Computed values

Calculations on kesterite copper zinc germanium sulfide with TASK yield a theoretical energy gap of 1.43 eV. Measurements on it find a band gap of 2.07 eV (300 K, optical transmission).

Calculations on MgSnAs2O8 in C2/m, monoclinic (keeping the MgSnP2O8 lattice) with r2SCAN yield an electron effective mass m* of 0.39 m_0.

With MACE-MPA-0 (machine-learned potential), we obtain for Hg4SnS4Te in R3m a volume of 23.8 Å³ per atom.

Calculations on SrB2PbSe6 in R-3, rhombohedral with BLYP yield a density of states N(E) averaged over approximately E_F ± 0.2 eV of 0.629 states/eV per atom.